FeInTeO6 (P321), neutral O vacancy, O-rich by r²SCAN+rVV10 => formation energy 3.2 eV
Na4Al3Ge3HO12 (P-43n) by r²SCAN => modulus of rigidity 26 GPa, elastic modulus 66 GPa
BeCo2O4 (Pnma) by HSE06 => magnetization M 0.0 μB per atom
Mg4AgP3 (Imm2) by HSEsol => V/N 20 A^3/atom
Fe4GaSb (P-62m) by r²SCAN => V/N 16 A^3/atom
Ca10V6O25 (P-6) by r²SCAN+U => magnetization M 0.0 μB per atom
B2 FeCo (Pm-3m), (110) surface by r²SCAN => surface energy σ 2.7 J/m2
Cs2Ge2Si2O9 (P-3) by r²SCAN => bulk modulus B 37 GPa
KAc2GaSe5 (I4/mcm) by HSE06 => ΔEf -1.7 eV/atom
NbN (P-62m) by PBEsol => V/N 11 A^3/atom; vs expt.: NbN (Fm-3m): volume = 10.47 Å³/atom (diffraction)
CaTe (P63/mmc) by r²SCAN+rVV10 => V/N 32 A^3/atom; vs expt.: CaTe (Fm-3m): volume = 31.93 Å³/atom (diffraction)
CuAuGa (P-62m) by r²SCAN => bulk modulus B 134 GPa
Co2Ni2Pt (I4/mmm) by r²SCAN => bulk modulus B 223 GPa
Ti3Ta2Re4Pd(0 0 1) surface (P4/mmm) by r²SCAN => surface energy σ 2.6 J/m2
BaCuGe (P213), (210) surface by r²SCAN+rVV10 => surface energy σ 0.9 J/m2
W(AsO3)(AsO4) (P213) by r²SCAN+U => magnetization M 0.0 μB per atom
Ba3Y2H12 (P4/mbm) by r²SCAN => modulus of rigidity 20 GPa, elastic modulus 50 GPa
CaCoSc2SbI4 (R3m) by r²SCAN+rVV10 => theoretical energy gap 0.9 eV
AcTh2Ru3 (Pmmn) by r²SCAN => ΔEf -0.3 eV/atom
Hf25Pd3Ge12 (P-31m) by r²SCAN => V/N 19 A^3/atom
Rb2CuVS4 (Fddd) by r²SCAN+rVV10 => ΔEf -1.2 eV/atom
Ra2InTaO6 (Fm-3m) by r²SCAN => modulus of rigidity 86 GPa, elastic modulus 217 GPa
Mn2Sc2SiO12 (P-1) by r²SCAN+rVV10 => bulk modulus B 16 GPa
K3Ti8Sb6Te4 (R-3m) by r²SCAN+rVV10 => energy per unit area required to peel a layer from the bulk 35.6 meV/Å^2, exfoliation energy without dispersion correction 29.9 meV/Å^2
SrMn2N4 (I422) by HSE06 => theoretical direct band gap 1.71 eV
RuAsTe (P21/c), interstitial H by the study of a defect (r²SCAN+rVV10, against HSE06's band edges) => ΔEf of the defect at midgap under optimal growth conditions for its formation 1.48 eV
Ni3Ta7O20 (Cmmm) by r²SCAN => modulus of rigidity 95 GPa, elastic modulus 248 GPa
Hf5N2 (C2/c) by r²SCAN => particle elongation (Gibbs–Wulff construction) 1.1, equilibrium crystal shape (ECS) flatness 1.02, surface area fraction of the dominant form on the equilibrium crystal shape 27 %, Wulff-shape surface energy Σγ_hkl A_hkl/ΣA_hkl 2.13 J/m2, energy of formation for a particle 5 nanometres in size -0.880 eV/atom, ECS sphericity 0.94
Zn3AsTe2(0 1 2) surface (P1) by r²SCAN+rVV10 => surface energy σ 0.5 J/m2
spinel ZnGa2O4 (Fd-3m) by r²SCAN => modulus of rigidity 87 GPa, elastic modulus 228 GPa; vs expt.: Young's modulus = 227 GPa (polycrystal)
GaZrCl (P4/nmm) by r²SCAN => bulk modulus B 41 GPa
Cs4Li3AlAs2Te2 (Pccm) by HSE06 => theoretical direct band gap 2.44 eV, bandgap calculated with spin–orbit coupling (SOC) 2.23 eV